HfTaPd$_6$ [P6$_3$/mmc] by r2SCAN meta-GGA => density 13.39 g/cc, energy above the convex hull of competing phases 28 meV per atom, cohesive energy per atom 5.52 eV atom⁻¹, DOS at the Fermi level 0.30 per eV per atom
AgMg2GaSe4 [Pmn21], temperature: 300 by derived from AMSET without the carriers' screening of phonons (r2SCAN's bands fitted to HSE06's, with spin-orbit coupling), and from the phonons' Boltzmann equation (r2SCAN) => dimensionless figure of merit at 600 K, optimised over electron concentration, with the phonon thermal conductivity scaled from 300 K 0.2121
Er4BSe3 [Cmmm] by r2SCAN meta-GGA => bulk modulus K 85 GPa
magnesium silicide [Fm-3m] by HSE06, on the structure from r2SCANh => ion-clamped dielectric constant from the HSE06 hybrid functional 12.85 [measured: electronic permittivity 13.3]
rock-salt thorium monoarsenide by r2SCAN meta-GGA => density 9.39 g/cc, energy above the convex hull of competing phases -233 meV per atom, cohesive energy per atom 6.00 eV atom⁻¹, DOS at the Fermi level 0.65 per eV per atom
calcio-olivine (dicalcium silicate) by r2SCAN, of the electrons alone, at long wavelengths => birefringence 0.018, index of refraction (n) 1.680 [measured: size of the birefringence 0.012 (γ), refractive index 1.646 (γ, single crystal, at 589 nm, middle principal value)]
(111)-oriented hafnium oxysulfide surface [P2$_1$3] by r2SCAN+rVV10 => surface energy per unit area 1.12 J m-2
LiSmSe2 [R-3m] by r2SCAN meta-GGA => E$_{form}$ -1.94 eV atom⁻¹
HgInPSe [R3m] by r2SCAN+rVV10 => V/N 27.0 Å^3/atom
BaSn$_2$P$_2$ [R-3m] by HSE06 with spin-orbit coupling where it matters, averaged at 300 K => avg. m$_h$* at the HSE06 level 0.32 m_e
Bi2SeS2 [R-3m] by Boltzmann equation in r2SCAN+rVV10 => wave-like tunneling fraction of the lattice thermal conductivity at 300 K from the Boltzmann transport equation with r2SCAN 6.00 %, ratio of κ$_L$ in the most conductive direction to that in the least conductive at 300 K (Boltzmann transport, r²SCAN) 3.38, minimum over directions of the lattice thermal conductivity κ$_l$ at 300 K from r2SCAN Boltzmann transport 0.92 W/(m·K), r2SCAN Boltzmann-equation mean phonon linewidth relative to frequency at 300 K 3.50 %, average κ$_L$ at 300 K (BTE, r2SCAN) 2.38 W/(m·K) [measured: Bi2SeS2 (Pnma): thermal conductivity 0.72 W/(m K) (polycrystal, 98% dense, 295 K, less the electrons' part, laser flash)]
Li$_4$CuGa$_3$ [P-4m2] by linear response in r2SCAN => λ$_e$-ph 0.34
pentamagnesium digallide [Ibam] by r2SCAN meta-GGA => r2SCAN London penetration depth λ$_L$ in the clean limit, including any SOC correction 45 nm, clean-limit coherence length (r2SCAN, with any SOC correction) 2998 nm, r2SCAN λ⟨ω²⟩ with spin-orbit correction where applied 146 meV², Allen-Dynes logarithmic average frequency ω$_{ln}$ (r2SCAN, any SOC correction included) 15.2 meV
(130)-oriented Ca$_3$Au$_2$Ge$_3$ surface [Cmcm] by r2SCAN meta-GGA => E$_{vac}$ − E$_F$ 3.64 eV
ZrF4 [P42/m] by r2SCAN meta-GGA => bulk modulus K 106 GPa
Sc$_5$O$_2$ [C2/c] by r2SCAN meta-GGA => density 3.65 g/cc, energy above the convex hull of competing phases 49 meV per atom, cohesive energy per atom 5.47 eV atom⁻¹, DOS at the Fermi level 0.17 per eV per atom
CuNbTe2 [P21/m] by r2SCAN meta-GGA => ω$_p$,mid/ω$_p$,max (principal values) 0.84, solar-weighted absorptance of a planar surface 60 %, visible light transmission (VLT) at 200 nm film thickness 0.00 %, plasmonic quality factor −ε$_1$/ε$_2$ at 555 nm 0.00, reflectivity at 555 nm 42 %, reflectance difference between polarizations at 555 nm 8 points
FeIrBr$_6$ [C2] by r2SCAN+U+rVV10 => magnetic moment 0.00 μB per atom
Hg3Te2Se [Imm2] by Meep, on r2SCAN+rVV10 => WGP extinction ratio at 365 nm 16.9 dB, transmission of the wire grid at 365 nm 69 %
La$_2$RhBr$_2$ [P-3m1] by r2SCAN+D4 => magnetic moment 0.00 μB per atom
stannite Cu$_2$HgSnS$_4$ by r2SCAN meta-GGA => bulk modulus K 71 GPa
rock-salt ZrN [Fm-3m] by r2SCAN, with independent particles => film k at 248 nm 0.71, film RI at 248 nm 2.68
Li4Ba3As4 [Immm], (100) surface by r2SCAN meta-GGA => surface energy per unit area 0.69 J m-2
SrGe2O5 [Pbam] by Boltzmann equation in the hybrid HSE06 => relative coherence contribution to the lattice thermal conductivity at 300 K (HSE06) 5.78 %, κ$_L$ anisotropy (max/min) at 300 K from the HSE06 phonon BTE 1.54, phonon thermal conductivity κ$_{ph}$ in the direction where it is lowest, from the Boltzmann equation with HSE06 at 300 K 7.56 W/(m·K), mean relative phonon linewidth at 300 K (HSE06) 1.5 %, mean phonon thermal conductivity at 300 K from Boltzmann transport with the HSE06 hybrid functional 9.25 W/(m·K)